crystal; space group; system; functional; remark; result; measured
B1 lead monotelluride; -; -; GFN1-xTB (tight binding); -; average volume per atom 30.2 Å3/atom; volume = 33.90 Å³/atom (diffraction)
tetragonal Ba2SnTiO6; P4/mmm, no. 123; +3% biaxial strain parallel to (001); PBE; -; "strain energy E_s 20.18 meV per atom; average in-plane normal stress (+ tensile, − compressive) 7.511 GPa"; -
orthorhombic Ti3SnO8; Immm, no. 71; -; r2SCAN+D3(BJ); -; average volume per atom 10.8 Å3/atom; -
Ag; Fm-3m; at 3 GPa; PBE; -; "mean density of states in a window of roughly ±0.2 eV centred on E_F 0.269 states/eV per atom; ⟨v_F⟩ 14.07 10⁵ m/s"; -
rhombohedral BiAlO3; R3c, no. 161; -; LDA; -; electron effective mass 0.37 m_e; -
rhombohedral AlGa3O6; R3, no. 146; +1.5% biaxial strain parallel to (0001); r2SCAN+D3(BJ); -; electron effective mass 0.27 m_e; -
tetragonal KScHf2O6; P4/mmm, no. 123; -; PBE; -; formation enthalpy -2.89 eV/atom; -
Cr4MoN5; R-3m; -; r²SCAN; -; "DOS spin polarization near E_F 16.38 %; largest on-site spin moment 2.852 Bohr magnetons"; -
tetragonal Sc2TaVO8; I-4, no. 82; -1.5% biaxial strain parallel to (001); r2SCAN+rVV10; -; calculated VBM–CBM gap 2.81 eV; -
monoclinic W4Se5Te3; Cm, no. 8; -; optB88-vdW; -; formation enthalpy -0.34 eV/atom; -
monoclinic MgNi2Al2O7; C2/c, no. 15; -; PBE+U; -; formation enthalpy -2.23 eV/atom; -
orthorhombic Cs2MnTe2; Ibam, no. 72; uniaxial [010] strain of -4.5%; r²SCAN; -; total magnetic moment per atom 1.00 Bohr magnetons per atom; -
monoclinic Ag3Cu3Sn2; Pm, no. 6; +1% biaxial strain parallel to (100); PBE; -; "lattice constant a 5.123 angstrom; length of lattice vector b 4.644 angstrom; unit-cell parameter c 5.786 angstrom; volumetric mass density 9.070 g/cm^3; ⟨d_NN⟩ 2.798 angstrom; distance from tin to the closest atom in its first coordination shell 2.794 angstrom"; -
tetragonal YScGaN3; I4mm, no. 107; -; PBEsol0; -; calculated VBM–CBM gap 2.07 eV; -
monoclinic HfSn2GeO8; Cm, no. 8; -; vdW-DF2; -; electron effective mass 0.26 m_e; -
tetragonal In2PAs; P-4m2, no. 115; uniaxial [001] strain of +4.5%; HSE06; -; calculated VBM–CBM gap 0.71 eV; -
tetragonal BaZn2B2; I4/mmm, no. 139; -; PBE; without LO-TO splitting; highest Γ-point phonon frequency 422 cm-1; -
rhombohedral Ge4Si3; R3m, no. 160; -1.2% biaxial strain parallel to (0001); PBEsol; -; "lattice constant a 3.884 angstrom; unit-cell parameter c 67.72 angstrom; volumetric mass density 4.221 g/cm^3; ⟨d_NN⟩ 2.382 angstrom; distance from germanium to the closest atom in its first coordination shell 2.383 angstrom; distance from germanium to the furthest atom in its first coordination sphere 2.449 angstrom"; -
trigonal HfSnS2Se2; P3m1, no. 156; uniaxial [11-20] strain of -0.75%; GW (G₀W₀@PBE); -; calculated E_g^dir 2.058 eV; -
hexagonal tin monocarbide; P-6m2, no. 187; -; r²SCAN; -; "volumetric mass density 7.532 g/cm^3; ⟨d_NN⟩ 2.440 angstrom; lattice constant a 3.318 angstrom; unit-cell parameter c 3.023 angstrom; minimum nearest-neighbour distance for Sn 2.440 angstrom"; -
orthorhombic TiTaW2Co12; Amm2, no. 38; -0.75% biaxial strain parallel to (001); PBEsol; -; average volume per atom 11.1 Å3/atom; -
Zr3Cu4Ge2; P-62m; -; PW91; -; mean density of states in a window of roughly ±0.2 eV centred on E_F 0.363 states/eV per atom; -
tetragonal CaSrHf2O6; P4/mmm, no. 123; -; PBEsol; -; average volume per atom 13.6 Å3/atom; -
Ge2CO2; -; sheet, +1.5% biaxial strain in its plane; PBEsol; -; lowest zone-center optical phonon frequency (negative if imaginary) 170.8 cm-1; -